Be2SnGeSb4 (space group I-4) by strained cells' stresses (r2SCAN) → longitudinal modulus C$_{L}$ as entered in AMSET 104 GPa
rhombohedral Ir$_{3}$Y$_{2}$Si (01$\bar{1}$5) (space group R$\bar{3}$m) by r²SCAN → vacuum work function 3.55 eV
six-layer hexagonal barium ruthenium trioxide by r²SCAN → mean atomic volume 13.4 Å³/atom; vs observed: BaRuO3 (R-3m): volume 13.78 Å³/atom (diffraction)
CaAg2O4 (space group I41/a) by r²SCAN → density 5.99 g/cm³, E$_{hull}$ (compound itself excluded from the hull) -61 meV atom⁻¹, atomisation energy per atom 3.85 eV atom⁻¹
RbBa2P5O15 (space group Pc) by r2SCAN+rVV10 → enthalpy of formation -2.71 eV atom⁻¹
trigonal Sn$_{4}$Se$_{4}$Br (space group P$\bar{3}$m1) by r2SCAN+rVV10, from the optical spectrum → free-carrier plasma energy 2.34 eV
tetragonal GaAg$_{2}$BS$_{4}$ (space group I$\bar{4}$) by strained cells' levels (r2SCAN, without spin-orbit coupling) → deformation potential E$_{def}$ of the valence band 2.1 eV
alpha-Al$_{2}$BaGe$_{2}$ by r2SCAN+rVV10 → enthalpy of formation -0.51 eV atom⁻¹
tetragonal Ni$_{2}$ZnO$_{4}$ (space group I4$_{1}$/a) by r2SCAN+U → phonon mean free path at 50% cumulative lattice thermal conductivity at 300 K (BTE, r2SCAN+U) 111.5 nm, 4-phonon to total scattering rate ratio τ$_{4ph}$⁻¹/τ$_{tot}$⁻¹ for heat-carrying modes (phonon BTE, r2SCAN+U, 300 K) 3.0 %
NdCu3Fe4O12 (space group Im-3) by Boltzmann equation in r2SCAN+U → off-diagonal share of the phonon thermal conductivity at 300 K in an r2SCAN+U BTE calculation 6.00 %, mean relative phonon linewidth at 300 K (BTE, r2SCAN+U) 1.50 %
rhombohedral WY$_{6}$O$_{12}$ (space group R$\bar{3}$) by HSE06 → mean atomic volume 13.4 Å³/atom; vs observed: volume 13.48 Å³/atom (diffraction)
rhombohedral Ga$_{2}$Ta$_{5}$C$_{3}$ (space group R$\bar{3}$m) by r2SCAN, Reuss's bound at 300 K → B$_{R}$ (300 K, r2SCAN) 220.6 GPa
trigonal ZrBaTeO$_{6}$ (0001) (space group P$\bar{3}$1c) by r²SCAN → ionization potential 4.76 eV
LuMoO4 (space group C2/c) by r²SCAN (remark: without scattering by spins) → phononic thermal conductivity κ$_{ph}$ parallel to the crystallographic a axis at 300 K from the BTE at the r2SCAN level 5.27 W/(m·K), BTE-calculated b-direction phonon thermal conductivity κ$_{ph}$ at 300 K in r2SCAN 4.50 W/(m·K), κ$_{L}$,c(300 K) from DFT (r2SCAN) + phonon BTE 5.50 W/(m·K), mean κ$_{lat}$ at 300 K with no phonon–isotope scattering (r2SCAN phonon BTE) 5.19 W/(m·K), largest principal value of the r2SCAN BTE lattice thermal conductivity tensor at 300 K 5.73 W/(m·K)
orthorhombic Ni$_{3}$Ge$_{2}$ (space group Pnma) by r²SCAN → computed band gap E$_{g}$ 0.00 eV
tetragonal Pt$_{4}$Si (space group P4/nmm) by r²SCAN → modulus of rigidity 72 GPa, Young's modulus 198 GPa